Simulation summary

| Crystal | Symmetry | System | expt. | Functional | Result |
|---|---|---|---|---|---|
| Hf$_3$Nb$_3$Al$_2$C$_4$ (hafnium niobium aluminum carbide) | P3m1, trigonal | - | - | GGA-PBEsol | density of electronic states g(E) within roughly 0.4 eV on either side of the Fermi level 0.324 states/eV per atom |
| Rb$_2$MnSe$_2$ (rubidium manganese selenide) | Ibam, orthorhombic | -1.2% biaxial strain in the (100) plane | Rb2MnSe2 (Ibam): a = 7.352, b = 13.711, c = 6.574 Å (diffraction, on the paper's own axes) | GGA-PBE | a 7.472 Å; unit cell dimension b 13.73 Å; lattice parameter c 6.617 Å; crystallographic density D$_x$ 3.756 g/cm³; mean nearest-neighbour distance 2.935 Å; shortest Mn–X distance (X in the first shell) 2.571 Å |
| wurtzite SZn | P6$_3$mc, hexagonal | +0.8% uniaxial strain along [11-20] | - | Stillinger-Weber (force field) | E(ε) − E(0) 0.234 meV atom⁻¹; σ (uniaxial, tension positive) 0.432 GPa |
| GaAlPSb | Pmm2 | - | - | PET-OMat-S+D3(BJ) (machine-learned potential) | Hill shear modulus 36.24 GPa; isotropic Young's modulus in the Voigt–Reuss–Hill (VRH) scheme 91.61 GPa; Voigt-Reuss-Hill Poisson ratio ν$_{VRH}$ 0.264; theoretical Vickers hardness (H$_v$, empirical model) 5.472 GPa; speed of sound (longitudinal, polycrystalline) 5.151 km s⁻¹; polycrystalline transverse sound velocity 2.917 km s⁻¹ |